Calculated properties

Calculations on In2NiIr2Ti3Si (Amm2, #38) with PBEsol yield a cell volume per atom of 15.3 Å³ per atom.
Calculations on C6H4ClNO2 (P-1, #2) (4.5 GPa) with HSE06+D3 yield a cell volume per atom of 9.2 Å³ per atom. Experiment gives C6H4ClNO2 (P-1) at ambient pressure a volume of 11.04 Å³/atom (90 K, diffraction).
Calculations on Nb2Mg3O8 (C2/m, #12) (uniaxially strained by -1% along [100]) with MACE-MPA-0+D3(BJ) (machine-learned potential) yield a cell volume per atom of 12.0 Å³ per atom.
With PBEsol, we obtain for Ir3Se2Te4 (C2/m, #12) (uniaxially strained by -0.75% along [100]) a cell volume per atom of 22.0 Å³ per atom.
With PBEsol, we obtain for Sc3LaO6 (Imm2, #44) (+1% biaxial strain parallel to (010)) a cell volume per atom of 12.5 Å³ per atom.
With PBEsol, we obtain for WV3C4 (P4/mmm, #123) a cell volume per atom of 9.2 Å³ per atom.
Calculations on C16H12Te2 (P21/c, #14) with rVV10 (remark: doubtful: the cell isn't fully relaxed) yield a cell volume per atom of 11.9 Å³ per atom.
With r²SCAN+D3(BJ), we obtain for ZnAs2Te (R3m, #160) (+0.5% biaxial strain parallel to (0001)) a cell volume per atom of 25.0 Å³ per atom.